{"formula": "CaVZnF6", "sg": "P312", "case": "+2.4% biaxial strain in the (0001) plane", "xc": "HSE", "remark": "without LO-TO splitting", "highest phonon wavenumber at q = 0 (without LO–TO splitting) [cm⁻¹]": 432}
{"formula": "Ba2TiTaO6", "sg": "P4/mmm, tetragonal", "xc": "r²SCAN", "remark": "without LO-TO splitting", "highest phonon wavenumber at q = 0 (without LO–TO splitting) [cm⁻¹]": 609}
{"formula": "Pb5SnS4Se2", "sg": "P-3m1, trigonal", "xc": "GGA-PBEsol", "remark": "without LO-TO splitting", "highest phonon wavenumber at q = 0 (without LO–TO splitting) [cm⁻¹]": 225}
{"formula": "KRbCdZn2Se4", "sg": "Cm, monoclinic", "case": "constrained to the KRbMgZn2Se4 lattice", "xc": "r²SCAN", "remark": "without LO-TO splitting", "highest phonon wavenumber at q = 0 (without LO–TO splitting) [cm⁻¹]": 238}
{"formula": "Ti2BN", "sg": "Cmcm, orthorhombic", "xc": "r²SCAN", "remark": "without LO-TO splitting", "highest phonon wavenumber at q = 0 (without LO–TO splitting) [cm⁻¹]": 808}
{"formula": "Sc2AlGa", "sg": "Fm-3m, cubic", "xc": "LDA", "remark": "without LO-TO splitting", "highest phonon wavenumber at q = 0 (without LO–TO splitting) [cm⁻¹]": 292}
{"formula": "Li2TaNbO6", "sg": "Amm2, orthorhombic", "xc": "r²SCAN", "remark": "without LO-TO splitting", "highest phonon wavenumber at q = 0 (without LO–TO splitting) [cm⁻¹]": 889}
{"formula": "CdS", "sg": "P42/mnm", "xc": "GGA-PBEsol", "remark": "without LO-TO splitting", "highest phonon wavenumber at q = 0 (without LO–TO splitting) [cm⁻¹]": 312, "experimental value": "CdS (F-43m): highest zone-centre phonon 246 cm⁻¹ (film, 4.1 nm, 100 K, in situ resonant Raman)"}
{"formula": "CuAl2-type Ta2Ni", "case": "under biaxial strain of -1.5% in the (001) plane", "xc": "r²SCAN", "remark": "without LO-TO splitting", "highest phonon wavenumber at q = 0 (without LO–TO splitting) [cm⁻¹]": 337}
{"formula": "Cu2In2SeSTe2", "sg": "C2, monoclinic", "xc": "MACE-MPA-0+D3(BJ) (machine-learned potential)", "remark": "without LO-TO splitting", "highest phonon wavenumber at q = 0 (without LO–TO splitting) [cm⁻¹]": 280}
{"formula": "Ti4Fe", "sg": "I4/m", "xc": "HSE", "remark": "without LO-TO splitting", "highest phonon wavenumber at q = 0 (without LO–TO splitting) [cm⁻¹]": 309}
{"formula": "Au4AgSn3", "sg": "Pmm2, orthorhombic", "case": "-1% strain applied along the [001] axis", "xc": "GGA-PBEsol", "remark": "without LO-TO splitting", "highest phonon wavenumber at q = 0 (without LO–TO splitting) [cm⁻¹]": 175}